We ran PET-OMAD-S (machine-learned potential) on cubic W₂RbO₆ (Fd3̄m, #227) (+0.8% biaxial strain in the (001) plane) and found that its E(ε) − E(0) is 1.478 meV atom⁻¹ and its mean in-plane stress (negative in compression) is 1.889 GPa. We ran PBEsol on cubic rubidium molybdate (Rb₂MoO₄) (Fd3̄m, #227) and found that its static relative permittivity is 7. When WMoO6 (P4/mmm) (P4/mmm order with 67% unlike pairs) is calculated with r2SCAN, the relative energy E_rel (reference: Fm3̄m ordering) is -0.431 meV atom⁻¹. When cubic Zn₃CdTe₄ (P4̄3m, #215) is calculated with MACE-MPA-0+D3(BJ) (machine-learned potential), the E_f is -0.4 eV per atom. We ran LDA on orthorhombic WMo₃Se₈ (Pmm2, #25) (+1.5% biaxial strain in the (010) plane) and found that its computed minimum direct energy gap is 1.106 eV. We ran PET-OMat-S (machine-learned potential) on HfWNbC3 (P3m1) and found that its c44 is 212.2 GPa, its Poisson's ratio from the Hill-averaged bulk and shear moduli is 0.244, its longitudinal acoustic velocity (polycrystalline average) is 6.616 km s⁻¹, its transverse elastic wave velocity in the polycrystal is 3.848 km s⁻¹ and its Debye characteristic temperature from elastic data is 564.3 K. We ran rSCAN on monoclinic Al₃Ga₃InP₇ (Cm, #8) and found that its hole effective mass m_h* harmonically averaged over directions is 0.316 m_0. When tetragonal GaBP₂ (P4̄m2, #115) is calculated with SevenNet-0 (machine-learned potential) (remark: without LO-TO splitting), the top zone-centre optical mode is 563 cm⁻¹. We ran PBEsol on B1 hafnium mononitride and found that its a-axis length is 4.497 Å, its crystal density is 14.06 g cm⁻³, its mean NN distance is 2.248 Å, its shortest N–neighbor distance in the first coordination shell is 2.248 Å and its longest N bond length in the first coordination shell is 2.248 Å. In experiments on it, a = 4.52 Å (fcc) and the density is 13.8 g/cm³ (cubic, 298 K). We ran GW (G0W0@PBE) on Ge2SSe (Pmn21) (+2.4% shear strain between [100] and [001]) and found that its computed bandgap is 1.3 eV. When unstrained Ge2SSe (alloy, Pnma) is measured, the band gap is 1.28 eV (optical absorption). We ran PBE+U on trigonal MnCuSrF₆ (P3̄1c, #163) and found that its computed lowest unoccupied minus highest occupied band energy on the Brillouin-zone sampling grid (can exceed the band gap, 0 if smaller than 0.1 eV) is 0.00 eV. When trigonal InCu₂ScO₄ (P3̄m1, #164) is calculated with PBEsol, the a-axis length is 3.256 Å, the cell length c is 11.44 Å, the crystal density is 5.546 g cm⁻³ and the mean NN distance is 1.900 Å. We ran PBE+D3(BJ) on rhombohedral BiSb₃SeTe₅ (R3m, #160) (+3% uniaxial strain along [1-100]) and found that its V/N is 31 Å³/atom. When Bi2Sb2Se3Te3 (Cm) is calculated with PET-OMat-S+D3(BJ) (machine-learned potential), the E_f is -0.2 eV per atom. We ran PET-MAD-S 1.6+D3(BJ) (machine-learned potential) on Zn4HgTe5 (Imm2) and found that its lowest q = 0 optical phonon frequency ν_opt (minus sign if imaginary) is 28.22 cm⁻¹. When trigonal ZnHgTe₂ (P3m1, #156) (+1% uniaxial strain along [0001]) is calculated with PBE, the lowest q = 0 optical phonon frequency ν_opt (minus sign if imaginary) is 18.50 cm⁻¹. When orthorhombic RuAsP (Pmn2₁, #31) is calculated with GW (G0W0@PBE), the computed bandgap is 0.8 eV. Measurements on RuAsP (phase not stated) find an optical gap of 0.8 eV (298 K, approximate, sintered powder, diffuse reflectance). We ran TPSS on VMn (Pm-3m) and found that its V/N is 12 Å³/atom. Experimentally, VMn (Pm-3m) has a volume of 12.19 Å³/atom (diffraction). When rhombohedral MoTaN (R3m, #160) is calculated with PET-OMAD-S (machine-learned potential), the E_f is -0.7 eV per atom. When cubic CdAu₃ (Pm3̄m, #221) (at 6 GPa) is calculated with PBE (remark: doubtful), the Fermi velocity averaged over the Fermi surface is 11.23 10⁵ m/s. When tetragonal Al₅P₃As₂ (I4̄m2, #119) is calculated with PBEsol, the hole effective mass m_h* harmonically averaged over directions is 0.321 m_0, the polycrystalline shear modulus in the Voigt-Reuss-Hill approximation is 43.15 GPa, the Young's modulus (Voigt–Reuss–Hill average) is 109.9 GPa, the c11 is 147.4 GPa and the c12 is 34.44 GPa. When monoclinic Mg₂GeSiN₄ (Pc, #7) (+2.4% uniaxial strain along [100]) is calculated with PBEsol, the computed bandgap is 3.3 eV. When monoclinic AlGaN₂ (Pm, #6) is calculated with r2SCAN, the computed bandgap is 3.4 eV. We ran SevenNet-l3i5 (machine-learned potential) on rhombohedral Bi₂Pd₃Se₂ (R3̄m, #166) and found that its bulk modulus B is 69 GPa.